Calculated properties

TaAg2NaSe4 (I-42m); r²SCAN+rVV10; volume 24.7 Å^3/atom
VCrO5 (P4/n); r²SCAN+U; volume 12.6 Å^3/atom
strontium chromite (SrCrO3) (P4/mmm); r²SCAN+U; volume 11.1 Å^3/atom
Nb6Mo3O38Se6 (C2); HSE06+D3; volume 14.0 Å^3/atom
ZnPtSi (P4/nmm); DFT (r2SCAN); volume 16.4 Å^3/atom
ZnCuNb2Ti2 (Pmma); DFT (r2SCAN); volume 15.9 Å^3/atom
L10 AuCu; DFT-PBE; volume 15.0 Å^3/atom [experimental value: volume = 14.39 Å³/atom (diffraction)]
Zr6Au2O (Fm-3m); DFT (r2SCAN); volume 19.1 Å^3/atom